Simulation summary

We ran HSE06 on MnNbAl in P6₃/mmc, hexagonal and found that its spin polarisation in the vicinity of the Fermi level is 16.68 %, its G_VRH is 72.05 GPa, its Young's modulus (Voigt–Reuss–Hill average) is 178.4 GPa, its single-crystal elastic constant C11 is 244.5 GPa, its single-crystal elastic constant C12 is 68.90 GPa and its single-crystal elastic constant C13 is 47.73 GPa.
We ran rev-vdW-DF2 on ScAg₂Sb in P4/mmm, tetragonal and found that its density of states N(E) averaged over approximately EF ± 0.2 eV is 0.345 states/eV per atom and its mean Fermi velocity ⟨vF⟩ is 5.389 10⁵ m/s.
When CaSn₂ in P3̄m1, trigonal (uniaxially strained by +4.5% along [112̄0], zero transverse strain) is calculated with LDA (remark: without LO-TO splitting), the top zone-centre optical mode is 160 1/cm.
We ran r2SCAN+rVV10 on LiTlO in R-3m and found that its volume per atom is 15.1 Å3/atom.
When Mg3Ta2O8 in R-3m is calculated with r²SCAN, the formation energy per atom is -2.99 eV per atom.
We ran r²SCAN on GdBr₂I in Cmcm, orthorhombic and found that its largest local spin magnetic moment μ_spin is 7.006 Bohr magnetons.
We ran r²SCAN on YZrB4 in P6/mmm (2 + 2 superlattice) and found that its mass density is 5.548 g/cm³, its mean NN distance is 2.115 angstrom, its unit-cell parameter a is 3.223 angstrom, its cell parameter along the c axis is 14.87 angstrom, its avg. distance from Y to its 12 NNs is 2.703 angstrom and its avg. distance from Zr to its 12 NNs is 2.559 angstrom.
We ran rVV10 on VPtS₃Te in P3m1, trigonal and found that its lowest ω_opt(Γ) (< 0 if imaginary) is 24.25 1/cm.
When Ca₂VO₄ in I4/mmm, tetragonal (constrained to the Sr₂VO₄ lattice) is calculated with PBEsol+SOC, the net spin moment is 0.12 Bohr magnetons per atom.
When L12 Pt₃Al (-2.25% uniaxial strain parallel to [111]) is calculated with HSE06 (remark: without LO-TO splitting), the top zone-centre optical mode is 231 1/cm.
We ran PET-OMat-S (machine-learned potential) on AgAlSn in F4̄3m, cubic and found that its formation energy per atom is 0.06 eV per atom.
We ran r²SCAN on BaPdSn₃ in Fmm2, orthorhombic and found that its theoretical band gap is 0.00 eV.
Experimentally, In0.5Ga0.5As (alloy, F-43m) has a thermal conductivity of 0.05 W/(cm K) (polycrystal, lattice part, minimum of the alloy series). We ran r²SCAN on InGaAs2 in I-42d and found that its lowest ω_opt(Γ) (< 0 if imaginary) is 63.63 1/cm, its lattice thermal conductivity at room temperature, averaged over x, y and z is 16.68 W m⁻¹ K⁻¹, its lattice thermal conductivity perpendicular to the c axis at room temperature is 16.96 W m⁻¹ K⁻¹, its lattice thermal conductivity κL along c at room temperature is 16.12 W m⁻¹ K⁻¹ and its mean phonon thermal conductivity κph at room temperature, excluding phonon-isotope scattering is 16.75 W m⁻¹ K⁻¹.
When La₄Ni₄As₂SbP in Imm2, orthorhombic is calculated with MACE-MPA-0 (machine-learned potential) (remark: doubtful: the cell and its end members may not have kept one structure), the mixing energy relative to La₂Ni₂AsP and La₂Ni₂AsSb in the P6̄m2 structure is -6.262 meV/atom.
When MgBiO₃ in R3̄, rhombohedral is calculated with r2SCAN+D4, the lowest ω_opt(Γ) (< 0 if imaginary) is 96.32 1/cm, the average ε∞ is 5.952 and the orientationally averaged refractive index in the long-wavelength limit is 2.440.
When Ta3Nb3As3Sb2P in C2 (-1.5% biaxial strain in the (001) plane) is calculated with r²SCAN, the lowest ω_opt(Γ) (< 0 if imaginary) is 85.27 1/cm.
When BeH₂ in I4̄2d, tetragonal (uniaxially strained by -3.6% along [100], zero transverse strain) is calculated with r²SCAN, the mean NN distance is 1.421 angstrom, the minimum first-shell distance around H is 1.419 angstrom and the distance from hydrogen to the furthest atom in its first coordination sphere is 1.426 angstrom.
We ran HISS on Ti₂SiN in P6₃/mmc, hexagonal and found that its density of states N(E) averaged over approximately EF ± 0.2 eV is 0.262 states/eV per atom.
Experiment gives Sr2MgMoO6 (P-1) a volume of 12.27 Å³/atom (diffraction). When Sr₂MgMoO₆ in Fm3̄m, cubic is calculated with PBEsol, the volume per atom is 12.2 Å3/atom.
We ran AM05 on LaIr₂Zn₂B in P4/mmm, tetragonal and found that its formation energy per atom is -0.52 eV per atom.
When VMoSi₂C₄ in P3m1, trigonal (at 4 GPa) is calculated with HSE06, the theoretical band gap is 0.00 eV.
We ran r²SCAN on Be2Hg4TeSe5 in Cm (-3% biaxial strain in the (001) plane) and found that its lowest ω_opt(Γ) (< 0 if imaginary) is 24.14 1/cm.
When In₂GaAlO₆ in P6̄m2, hexagonal ((0001)-plane biaxial strain: +0.8%) is calculated with HSE06, the theoretical band gap is 3.45 eV.
We ran MS0 on InGa₃P₃As in R3m, rhombohedral ((0001)-plane biaxial strain: -1%) and found that its volume per atom is 22.0 Å3/atom.